First-principles data

Th2BiO2I (P4mm) by HSE03 → theoretical band gap 0.00 eV
LaMn2Ge2 (I4/mmm), -4.5% biaxial (001) strain at constant perpendicular cell length by DFT (PBEsol) → magnetic moment per atom 0.76 μB/atom; vs lab value: unstrained LaMn2Ge2 (I4/mmm): saturation moment per atom = 0.62 μB (single crystal, 0 K, magnetization)
GaSe, sheet, -2% biaxial strain in its plane by revPBE → IP 5.81 eV
SnHf3O8 (P3m1), biaxially strained by -0.8% in the (0001) plane by DFT (LDA) → orientationally averaged effective hole mass (harmonic average) 1.642 mₑ, E_strained − E_unstrained 1.060 meV atom⁻¹, average of the two in-plane principal stresses (tension taken as positive) -0.664 GPa
IrNiSi4 (R-3m), at 2 GPa by DFT (PBEsol) (remark: doubtful) → lattice parameter c 19.17 Å
LiCuIn2Se4 (I-4), -1.5% biaxial strain in the (001) plane, other dimensions held by MS2 → conduction-band effective mass 0.12 mₑ
CuInO2 (P4mm) by DFT (PBE) → cell volume per atom 13.2 Å³ per atom; vs lab value: CuInO2 (R-3m): volume = 13.60 Å³/atom (diffraction)
TiO2 (P3121) by GFN1-xTB (tight binding) → shear modulus (VRH average) 11.78 GPa, Hill-averaged Young's modulus 33.13 GPa, elastic constant C11 78.76 GPa, elastic constant C12 40.53 GPa, elastic constant C13 51.40 GPa; vs lab value: TiO2 (rutile, P42/mnm): Young's modulus = 283 GPa (ceramic); TiO2 (tetragonal): shear modulus = 113 GPa (polycrystal, 293 K)